Simulation summary

According to sX-LDA, Fr2NaLiSe2 (P-4m2) (+1.5% uniaxial strain along [100]) has a calculated electronic band gap of 2.17 eV. At the HSE06 level, monoclinic InGeBi (Cm) shows a calculated electronic band gap of 0.00 eV. At the PBE0-1/3 level, monoclinic K2AuLiTe2 (C2/m) shows a calculated electronic band gap of 3.48 eV. According to HSE06, Ti4NbN5 (I4/mmm) has a calculated electronic band gap of 0.00 eV. At the HSE12s level, hexagonal CeZnCd (P-62m) shows a calculated electronic band gap of 0.00 eV. At the MS0 level, ZrCoNiZn (F222) (-1.5% biaxial strain in the (110) plane) shows a calculated electronic band gap of 0.00 eV. According to r2SCAN, Ga6AlPSb6 (Imm2) (-1% biaxial strain in the (001) plane) has a calculated electronic band gap of 0.66 eV. At the r²SCAN+rVV10 level, trigonal HfSn4S4Se6 (P3m1) (+2% biaxial strain in the (0001) plane) shows a calculated electronic band gap of 0.98 eV. At the LDA level, trigonal Hf3SnS5Se3 (P3m1) shows a calculated electronic band gap of 0.40 eV. At the PBEsol level, monoclinic manganese(II) pyrophosphate (C2/m) (on the lattice of Co2P2O7) shows a calculated electronic band gap of 1.36 eV. According to HSE06, monoclinic BaZnGeS4 (P21/m) has a calculated electronic band gap of 3.07 eV. At the HSE06 level, tetragonal YSn3 (P4/mmm) shows a calculated electronic band gap of 0.00 eV. According to r²SCANh, orthorhombic Zn4SeSTe2 (Ama2) has a calculated electronic band gap of 2.00 eV. According to WC, monoclinic SrAg2Se2 (C2/c) has a calculated electronic band gap of 0.41 eV. Experiment gives PtTe2 (layered 1T, P-3m1) a band gap of 0.5 eV (monolayer, scanning tunneling spectroscopy). At the v2-sregTM level, trigonal platinum ditelluride (P-3m1) shows a calculated electronic band gap of 0.00 eV. According to LDA+U, trigonal YScCu2O4 (P-3m1) (-3.6% biaxial strain in the (0001) plane, other dimensions held) has a calculated electronic band gap of 2.86 eV. At the PBEsol level, tetragonal Co4Ga3Sn (P4/mmm) shows a calculated electronic band gap of 0.00 eV. According to PBEsol, MnNi6Cu (P4/mmm) has a calculated electronic band gap of 0.00 eV. At the optB88-vdW level, orthorhombic Ag3Sn5 (Pmmm) shows a calculated electronic band gap of 0.00 eV. According to SCAN, tetragonal YFe2Sn2 (I4/mmm) has a calculated electronic band gap of 0.00 eV. According to PBEsol+D3, titanite-type CaGe2O5 (C2/c) (+2.4% biaxial strain in the (100) plane, other dimensions held) has a calculated electronic band gap of 2.05 eV. According to HSE06@PBE, monoclinic GeSi13 (Cm) (+1.6% uniaxial strain along [010], other dimensions held) has a calculated electronic band gap of 1.03 eV. When S (Fddd) at ambient pressure is measured, the band gap is 2.5 eV. According to DD-r²SCANH, rhombohedral S (R-3) (at 1.5 GPa) has a calculated electronic band gap of 3.47 eV. According to HSE06, monoclinic In3TiSn2O6 (C2/m) (C2/m order with 67% unlike pairs) has a calculated electronic band gap of 0.00 eV.